First-principles data

Q: What does r²SCAN+U give for CrZrTaO6 (P42nm) (at 300 K)?
A: The lattice thermal conductivity is 9.1 W/(m K), the isotopically pure lattice thermal conductivity is 9.2 W/(m K), the lattice thermal conductivity in 100 nm grains is 5.5 W/(m K), the lattice thermal diffusivity is 3.4 mm²/s, the isochoric heat capacity is 2.69 MJ/(m³ K) and the heat capacity weighted anharmonic linewidth percent of frequency is 2.0.

Task: estimate the r2SCAN result for TaInO4 (Pnc2, no. 30) (temperature: 600 K).
Answer: lattice thermal conductivity 5.2 W/(m K), isotopically pure lattice thermal conductivity 5.2 W/(m K), lattice thermal conductivity in 100 nm grains 3.8 W/(m K), lattice thermal diffusivity 1.6 mm²/s, isochoric heat capacity 3.16 MJ/(m³ K) and heat capacity weighted anharmonic linewidth percent of frequency 3.5

Q: What does r²SCAN+rVV10 give for CdAl4Sb4S (R3m) (at 300 K)?
A: The lattice thermal conductivity (a) is 15 W/(m K), the lattice thermal conductivity (b) is 15 W/(m K) and the lattice thermal conductivity (c) is 8.1 W/(m K).

Task: estimate the r2SCAN result for La2ScInO6 (P21/c) (at 300 K).
Answer: lattice thermal conductivity 4.1 W/(m K), isotopically pure lattice thermal conductivity 4.1 W/(m K), lattice thermal conductivity in 100 nm grains 2.7 W/(m K), lattice thermal diffusivity 1.6 mm²/s, isochoric heat capacity 2.49 MJ/(m³ K) and heat capacity weighted anharmonic linewidth percent of frequency 2.7

Task: estimate the r2SCAN result for V5Se4 (C2/m, no. 12) (temperature: 600 K) (remark: metallic, and in good metals electrons carry most of the heat; the lattice part leaves out scattering by electrons, so may be too high).
Answer: lattice thermal conductivity (a) 2.5 W/(m K), lattice thermal conductivity (b) 5.4 W/(m K) and lattice thermal conductivity (c) 2.8 W/(m K)

Task: estimate the r2SCAN result for Fe2KSe3 (Cmcm, no. 63) (temperature: 300 K).
Answer: lattice thermal conductivity 0.58 W/(m K), isotopically pure lattice thermal conductivity 0.59 W/(m K), lattice thermal conductivity in 100 nm grains 0.55 W/(m K), lattice thermal diffusivity 0.38 mm²/s, isochoric heat capacity 1.51 MJ/(m³ K) and heat capacity weighted anharmonic linewidth percent of frequency 8.0

Task: estimate the r2SCAN result for SnNi2Ti2Sb (I-42d, no. 122) (temperature: 600 K) (remark: metallic, and in good metals electrons carry most of the heat; the lattice part leaves out scattering by electrons, so may be too high).
Answer: lattice thermal conductivity 6.0 W/(m K), isotopically pure lattice thermal conductivity 6.1 W/(m K), lattice thermal conductivity in 100 nm grains 4.2 W/(m K), lattice thermal diffusivity 2.5 mm²/s, isochoric heat capacity 2.37 MJ/(m³ K) and heat capacity weighted anharmonic linewidth percent of frequency 1.5

Q: What does r²SCAN+U give for Mg2FeO4 (Cmmm) (at 300 K)?
A: The lattice thermal conductivity (a) is 16 W/(m K), the lattice thermal conductivity (b) is 15 W/(m K) and the lattice thermal conductivity (c) is 40 W/(m K).

Q: What does r²SCAN+rVV10 give for α-MnTe (temperature: 300 K)?
A: The lattice thermal conductivity is 2.2 W/(m K), the isotopically pure lattice thermal conductivity is 2.2 W/(m K), the lattice thermal conductivity in 100 nm grains is 1.8 W/(m K), the lattice thermal diffusivity is 1.3 mm²/s, the isochoric heat capacity is 1.68 MJ/(m³ K) and the heat capacity weighted anharmonic linewidth percent of frequency is 4.1.
As measured, it has a thermal conductivity of 0.013 W/(cm K) (298 K, stoichiometric).

Task: estimate the r2SCAN result for 2H delafossite InCuO2 (temperature: 300 K).
Answer: lattice thermal conductivity 31 W/(m K), isotopically pure lattice thermal conductivity 31 W/(m K), lattice thermal conductivity in 100 nm grains 13 W/(m K), lattice thermal diffusivity 13 mm²/s, isochoric heat capacity 2.44 MJ/(m³ K) and heat capacity weighted anharmonic linewidth percent of frequency 1.1

Task: estimate the r²SCAN+rVV10 result for CuYBaTe3 (Cmcm, no. 63) (temperature: 300 K).
Answer: lattice thermal conductivity 1.6 W/(m K), isotopically pure lattice thermal conductivity 1.6 W/(m K), lattice thermal conductivity in 100 nm grains 1.3 W/(m K), lattice thermal diffusivity 1.2 mm²/s, isochoric heat capacity 1.31 MJ/(m³ K) and heat capacity weighted anharmonic linewidth percent of frequency 2.7

Q: What does r2SCAN give for MgLa2SiO6 (R-3, no. 148) (temperature: 600 K)?
A: The lattice thermal conductivity is 3.1 W/(m K), the isotopically pure lattice thermal conductivity is 3.1 W/(m K), the lattice thermal conductivity in 100 nm grains is 2.9 W/(m K), the lattice thermal diffusivity is 0.89 mm²/s, the isochoric heat capacity is 3.44 MJ/(m³ K) and the heat capacity weighted anharmonic linewidth percent of frequency is 4.9.

Q: What does r2SCAN give for C40 CrSi2 (P6222, no. 180) (temperature: 300 K)?
A: The lattice thermal conductivity (a) is 25 W/(m K), the lattice thermal conductivity (b) is 25 W/(m K) and the lattice thermal conductivity (c) is 34 W/(m K).
Experiment gives it a thermal conductivity of 10.5 W/(m K) (single crystal, in the basal plane, 300 K, less the electrons' part) and a thermal conductivity of 14.5 W/(m K) (single crystal, along c, 300 K, less the electrons' part).

Task: estimate the r2SCAN result for Sr3Al4O9 (P-1) (at 300 K).
Answer: lattice thermal conductivity 3.3 W/(m K), isotopically pure lattice thermal conductivity 3.3 W/(m K), lattice thermal conductivity in 100 nm grains 2.2 W/(m K), lattice thermal diffusivity 1.6 mm²/s, isochoric heat capacity 2.08 MJ/(m³ K) and heat capacity weighted anharmonic linewidth percent of frequency 1.9

Task: estimate the r2SCAN result for Pr3Si2O7Cl3 (P21, no. 4) (temperature: 600 K).
Answer: lattice thermal conductivity 0.95 W/(m K), isotopically pure lattice thermal conductivity 0.96 W/(m K), lattice thermal conductivity in 100 nm grains 0.88 W/(m K), lattice thermal diffusivity 0.41 mm²/s, isochoric heat capacity 2.35 MJ/(m³ K) and heat capacity weighted anharmonic linewidth percent of frequency 5.9

Q: What does r²SCAN+rVV10 give for Ag3NbTe2S2 (Cmm2) (at 300 K)?
A: The lattice thermal conductivity (a) is 1.9 W/(m K), the lattice thermal conductivity (b) is 2.2 W/(m K) and the lattice thermal conductivity (c) is 2.1 W/(m K).